Simulation summary

compound	space group	case	method	remark	result	lab value
delafossite AgInO2	R-3m	(11-20) surface, 6.6 Å film	optB88-vdW	-	valence band maximum below the vacuum level 5.4 eV	-
MgSiO3 ilmenite	-	-	rigid-ion Morse (force field)	-	elastic modulus C44 64.17 GPa; Poisson's ratio (Voigt–Reuss–Hill average) 0.322; v_L (polycrystal) 9.001 km s⁻¹; transverse wave speed c_T in a polycrystalline solid 4.616 km s⁻¹; Debye temperature (elastic) 733.1 K	C44 = 104 GPa (single crystal, Brillouin spectroscopy at room conditions), Poisson's ratio = 0.24 (akimotoite), longitudinal speed of sound = 10.1 km/s (akimotoite), transverse speed of sound = 5.89 km/s (ilmenite, 298 K, isotropic average from elastic moduli), Debye temperature = 943 K (ilmenite, from elastic constants, from room-temperature mean sound velocity)
hexagonal Al3 B8 Mg1	P6/mmm, #191	-	PET-MAD-S 1.6 (machine-learned potential)	-	VRH shear modulus G 123.0 GPa; Young's modulus (Voigt–Reuss–Hill average) 298.0 GPa; elastic modulus C11 501.3 GPa; elastic modulus C12 111.5 GPa; elastic modulus C13 -2.93 GPa; elastic modulus C33 377.7 GPa	-
jadeite (NaAlSi2O6)	C2/c, #15	-	r2SCAN+rVV10	doubtful: it includes the strain energy of another functional's geometry	E_form -3.1 eV/atom	formation enthalpy = -3025.1 kJ/mol, or -3.1353 eV/atom (jadeite, 298 K, assessed for consistency with phase equilibria)
cubic Mg3 Tm1	Pm-3m, #221	-	DFT-r2SCAN	-	density of states N(E) averaged over approximately E_F ± 0.2 eV 2.595 states/eV per atom; ⟨v_F⟩ 1.862 10⁵ m/s; spin polarization around the Fermi energy -73.40 %; highest spin magnetic moment among all atomic sites 1.528 μB	-
hexagonal ordered Mg0.5Zn0.5Se	P6_3mc, #186	-	MACE-MPA-0 (machine-learned potential)	-	VRH shear modulus G 20.47 GPa; Young's modulus (Voigt–Reuss–Hill average) 54.09 GPa; elastic modulus C11 80.73 GPa; elastic modulus C12 40.06 GPa; elastic modulus C13 30.94 GPa; elastic modulus C33 88.12 GPa	-
monoclinic ordered Sn0.25Ge0.375Si0.375	Cm, #8	-	DFT-PBE	-	unit-cell edge length a 13.85 Å; b 4.098 Å; unit cell dimension c 7.236 Å; conventional unit-cell parameter β 99.96 °	-
orthorhombic ordered Si1.5Sn0.5C	Cmc2_1, #36	-	optB88-vdW	doubtful: it includes the strain energy of another functional's geometry	E_form 0.4 eV/atom	-
monoclinic Cl6 Mg2 Zn1	C2/m, #12	isolated sheet, 1 ML	HSE06@PBE	-	calculated minimum vertical band gap 6.640 eV	-
CdZn4O5	Cm	neutral Zn vacancy (site 2 of 4), 30-atom cell	DFT-PBEsol	-	average outward displacement of the defect's nearest neighbors 0.245 Å; maximum atomic displacement in the host lattice 0.272 Å	-
GeSi5	Cm	As substituting for Si (site 1 of 10), 1 in 30	DFT (LDA)	doubtful: it includes the strain energy of another functional's geometry	substitutional energy 0.3 eV	-
orthorhombic ordered NiGe0.5Si0.5	Pmn2_1, #31	-	MACE-MPA-0 (machine-learned potential)	-	average volume per atom 13 A^3/atom	-
(100) orthorhombic ordered Hf0.5Zr0.5O2 surface	Pmmn, #59	film 7.1 angstroms in thickness	DFT-PBE	-	valence band maximum below the vacuum level 5.8 eV	-
RbO	Immm	(010) surface, 11.9 Å film	LAK	-	CBM depth below vacuum 1.2 eV	-
tetragonal As3 Rb1 Zn4	P4/mmm, #123	-	DFT-r2SCAN	-	unit-cell edge length a 4.149 Å; unit cell dimension c 10.41 Å	a = 4.171, c = 10.355 Å (200 K, diffraction)
monoclinic ordered In0.25Al0.75P	Cm, #8	-	DFT-PBE	-	reciprocal of the direction-averaged inverse hole effective mass 0.385 m₀; Γ-point frequency of the computational cell's topmost phonon branch 422.0 cm-1	-
orthorhombic ordered Ta0.5Nb0.5N	Amm2, #38	neutral Ta vacancy, +3% biaxial (11-20) strain, 32-atom supercell, elemental reference states	PET-OMAD-S (machine-learned potential)	-	energy of formation 1.9 eV	-
diamond-cubic Ge	Fd-3m	Si substituting for Ge, 1 in 32	DFT-PBEsol	-	substitutional energy 0.1 eV	-
(110) monoclinic Li3 Mg2 surface	C2/m, #12	film 9.1 angstroms in thickness	PBEsol+D3(BJ)	doubtful	density of states N(E) averaged over approximately E_F ± 0.2 eV 0.551 states/eV per atom	-
trigonal Al2 In1 N2 P1	P3m1, #156	-	DFT (LDA)	-	density of states N(E) averaged over approximately E_F ± 0.4 eV 0.071 states/eV per atom	-
cubic C	Fd-3m, #227	-	DFT-PBEsol	-	bulk elastic modulus 451 GPa	bulk modulus = 442 GPa (diamond)
hexagonal Br2 Cl1 Tl3	P-6m2, #187	neutral Cl vacancy, -2.4% biaxial strain in the (0001) plane of the ordered structure, 24-atom supercell, referenced to the pure elements	DFT-PBE	-	energy of formation 3.1 eV	-
tetragonal Cu1 La1 O1 Se1	P4/nmm, #129	-	DFT-PBE	-	calculated minimum vertical band gap 1.492 eV	band gap = 2.82 eV
AuGaTe2	Cm	-	DFT-PBE	-	density of states N(E) averaged over approximately E_F ± 0.4 eV 0.274 states/eV per atom	-
(11-20) rhombohedral GeSe surface	-	film 15.7 angstroms in thickness	HSE06@PBE	-	calculated minimum vertical band gap 0.920 eV	bulk GeSe (Pnma): smallest direct gap = 1.15 eV (single crystal, room-temperature absorption)
hexagonal Mo1 S2 Se2 Ti1	P-6m2, #187	neutral Mo antisite on the Ti site, simulation box of 24 atoms	r2SCAN+D3(BJ)	-	average outward displacement of the defect's nearest neighbors -0.025 Å; maximum atomic displacement in the host lattice 0.032 Å	-
triclinic Al3 In1 N6 Sc2	P1, #1	-	DFT-PBE	-	density 4.041 g cm⁻³; mean NN distance 1.954 Å; unit-cell edge length a 5.788 Å; b 5.805 Å; unit cell dimension c 6.157 Å; mean In–neighbor distance (4 nearest neighbors) 2.160 Å	-
trigonal ordered ZnS0.5Se0.5	P3m1, #156	neutral Zn vacancy (next to 1 S and 3 Se), 36 atoms per supercell, pure elements as reference	DFT-PBE	doubtful: it includes the strain energy of another functional's geometry	energy of formation 2.9 eV	-
orthorhombic Al3 Sc2 Ta2	Cmmm, #65	neutral Ta antisite on the Sc site, simulation box of 28 atoms	DFT-PBEsol	-	average outward displacement of the defect's nearest neighbors -0.032 Å; maximum atomic displacement in the host lattice 0.043 Å	-
(010) orthorhombic N2 O1 Si2 surface	Cmc2_1, #36	film 11.1 angstroms in thickness	PET-OMAD-S+D3(BJ) (machine-learned potential)	-	surface energy σ 2.4 J m⁻²	-
monoclinic C3 Ge1 Si3 Sn1	Cm, #8	P-for-Si substitution (next to 2 C), 8.33% P substitution	vdW-DF-C09	-	density of states N(E) averaged over approximately E_F ± 0.4 eV 0.105 states/eV per atom	-
In1 S1 Sb3 Se4 Te1	-	isolated sheet	DFT-HSE06	doubtful	valence band maximum below the vacuum level 5.5 eV	-